Simulation summary

[HISS+SOC] Ge2 Hf1 O8 Zr1 (Pm): computed largest spacing between adjacent energy levels near the Fermi level = 4.921 eV, computed HOMO-LUMO gap = 4.921 eV
[DFT-HSE06] Cd1 Cs1 La1 Te3 (Cmcm): computed largest spacing between adjacent energy levels near the Fermi level = 2.503 eV, computed HOMO-LUMO gap = 2.503 eV
[DFT-r2SCAN] SiC (P3m1), Ru substituting for Si (site 5 of 5), 1 in 20: computed largest spacing between adjacent energy levels near the Fermi level = 0.658 eV, computed HOMO-LUMO gap = 0.658 eV; vs experimental value: undoped SiC (4H): band gap 3.2 eV (approximate value)
[DFT (LDA)] Al1 O6 Sc1 Y2 (R-3), Pb incorporated on the Sc sublattice, on 1 of 4 sublattice sites: computed largest spacing between adjacent energy levels near the Fermi level = 1.970 eV, computed HOMO-LUMO gap = 0.077 eV
[DSH] wolframite-type MgMoO4 (P2/c), Ru incorporated on the Mg sublattice, on 1 of 4 sublattice sites (remark: doubtful): computed largest spacing between adjacent energy levels near the Fermi level = 2.695 eV; vs experimental value: undoped MgMoO4 (C2/m): band gap 4.97 eV (single crystal, optical absorption edge)
[DFT-HSE06] cation-ordered rocksalt Li3NbO4, Mn incorporated on the Li sublattice, on 1 of 12 sublattice sites (remark: doubtful): computed largest spacing between adjacent energy levels near the Fermi level = 1.523 eV
[DFT-r2SCAN] Zn4SSe2Te (Cm), As substituting for S, 1 in 4: computed largest spacing between adjacent energy levels near the Fermi level = 1.499 eV, computed HOMO-LUMO gap = 0.000 eV
[M11] Al1 O6 Ta1 Ti1 (P42nm): computed largest spacing between adjacent energy levels near the Fermi level = 9.395 eV, computed HOMO-LUMO gap = 9.395 eV
[HSE12s] ordered Mg0.125Zn0.875O (C2/m), Cd incorporated on the Zn sublattice (site 1 of 4), on 1 of 21 sublattice sites: computed largest spacing between adjacent energy levels near the Fermi level = 3.281 eV, computed HOMO-LUMO gap = 3.281 eV
[DFT-HSE06] Ge2 N8 Si3 Sn1 (R-3m): computed largest spacing between adjacent energy levels near the Fermi level = 3.291 eV, computed HOMO-LUMO gap = 3.291 eV
[DFT-r2SCAN] Sn2Bi3InSe8 (C2/m), S substituting for Se (next to 3 Bi), 6.25% S: computed largest spacing between adjacent energy levels near the Fermi level = 0.570 eV, computed HOMO-LUMO gap = 0.570 eV
[GW (G0W0 from r²SCAN)] delafossite CuGaO2 (R-3m), Mo incorporated on the Ga sublattice, x_Mo = 14.3%: computed largest spacing between adjacent energy levels near the Fermi level = 1.983 eV, computed HOMO-LUMO gap = 1.983 eV; vs experimental value: undoped CuGaO2 (R-3m): band gap 2.55 eV (powder, optical absorption)
[DFT-HSE06] ZnTe (F-43m): computed largest spacing between adjacent energy levels near the Fermi level = 2.158 eV, computed HOMO-LUMO gap = 2.158 eV; vs experimental value: band gap 2.26 eV (298 K)
[DD-r²SCANH] Ga1 In1 O4 Zn1 (R3m), Hg incorporated on the In sublattice, on 1 of 4 sublattice sites: computed largest spacing between adjacent energy levels near the Fermi level = 1.800 eV, computed HOMO-LUMO gap = 0.000 eV, net spin magnetic moment per cell = 1 Bohr magnetons, highest spin magnetic moment among all atomic sites = 0.173 Bohr magnetons; vs experimental value: undoped Ga1 In1 O4 Zn1 (R-3m): band gap 3.27 eV (powder, optical gap)
[DFT-r2SCAN] ordered In0.5Al0.5Sb (R3m), biaxially strained by -1% in the (0001) plane ({111} in cubic notation): computed largest spacing between adjacent energy levels near the Fermi level = 0.857 eV, computed HOMO-LUMO gap = 0.857 eV
[DFT-r2SCAN] La2W2O9 (P-1), Y substituting for W (6-fold site), 1 in 4 (remark: doubtful): computed largest spacing between adjacent energy levels near the Fermi level = 1.988 eV
[DFT (LDA)] InVO4-I, Cd incorporated on the In sublattice (site 1 of 2), on 1 of 4 sublattice sites: computed largest spacing between adjacent energy levels near the Fermi level = 2.239 eV, computed HOMO-LUMO gap = 0.514 eV
[evGW@r²SCAN] Ba2 In1 O6 Ta1 (Fm-3m): computed largest spacing between adjacent energy levels near the Fermi level = 6.493 eV, computed HOMO-LUMO gap = 6.493 eV
[r²SCAN+D3(BJ)] Ga1 S1 (R-3m), Co incorporated on the Ga sublattice, on 1 of 14 sublattice sites: computed largest spacing between adjacent energy levels near the Fermi level = 0.792 eV, computed HOMO-LUMO gap = 0.476 eV; vs experimental value: Ga1 S1 (3-layer polytype, R-3m): band gap 2.55 eV (film, room-temperature photoluminescence)
[MS1] double perovskite Sr2AlNbO6, Hf incorporated on the Nb sublattice, on 1 of 4 sublattice sites: computed largest spacing between adjacent energy levels near the Fermi level = 3.385 eV, computed HOMO-LUMO gap = 0.000 eV
[HISS] SbSeCl, sheet: computed largest spacing between adjacent energy levels near the Fermi level = 2.103 eV, computed HOMO-LUMO gap = 2.103 eV
[PBEsol+D3(BJ)] Al2 Sr1 Te4 (Cccm): computed largest spacing between adjacent energy levels near the Fermi level = 1.528 eV, computed HOMO-LUMO gap = 1.528 eV
[DFT-r2SCAN] ordered Hg0.5Zn0.5S (Pna21): computed largest spacing between adjacent energy levels near the Fermi level = 1.076 eV, computed HOMO-LUMO gap = 1.076 eV
[HSE06+D3(BJ)] ZrSn3S7Se (P1), Br substituting for S (site 3 of 7), 1 in 14: computed largest spacing between adjacent energy levels near the Fermi level = 0.532 eV, computed HOMO-LUMO gap = 0.000 eV
[DFT-HSE06] C40 CrSi2, Te incorporated on the Cr sublattice, x_Te = 4.17%: computed largest spacing between adjacent energy levels near the Fermi level = 0.648 eV, computed HOMO-LUMO gap = 0.648 eV; vs experimental value: undoped CrSi2 (P6222): band gap 0.3 eV (approximate value)
[PBE0] Al1 Li1 O4 Zn2 (I-42m), Pb incorporated on the Al sublattice, on 1 of 5 sublattice sites (remark: doubtful): computed largest spacing between adjacent energy levels near the Fermi level = 1.640 eV
[r²SCANh] Br2 I1 Na1 (P63/mmc), Te incorporated on the Br sublattice, on 1 of 16 sublattice sites: computed largest spacing between adjacent energy levels near the Fermi level = 1.129 eV, computed HOMO-LUMO gap = 0.000 eV, net spin magnetic moment per cell = 1 Bohr magnetons, highest spin magnetic moment among all atomic sites = 0.434 Bohr magnetons
[DFT-r2SCAN] As4 Ca3 Cu2 Mg2 (P-3m1), Sc incorporated on the Ca sublattice (9-fold site), on 1 of 9 sublattice sites (remark: doubtful: the moment doesn't fit the electron count, so bands are partly filled on this k-mesh): computed largest spacing between adjacent energy levels near the Fermi level = 0.273 eV, computed HOMO-LUMO gap = 0.000 eV
[vdW-DF-C09] B1 Ga1 P2 (P-4m2), Si incorporated on the B sublattice, x_Si = 25%: computed largest spacing between adjacent energy levels near the Fermi level = 0.659 eV, computed HOMO-LUMO gap = 0.000 eV
[B3PW91] Cd5 Hg1 Se4 Te2 (P3m1): computed largest spacing between adjacent energy levels near the Fermi level = 0.900 eV, computed HOMO-LUMO gap = 0.900 eV
[DFT-PBEsol] ordered In1.5Al0.5O3 (P-6m2): computed largest spacing between adjacent energy levels near the Fermi level = 1.164 eV, computed HOMO-LUMO gap = 1.164 eV
[N12] Ag3 Nb1 Se2 Te2 (Cmm2): computed largest spacing between adjacent energy levels near the Fermi level = 1.090 eV, computed HOMO-LUMO gap = 1.090 eV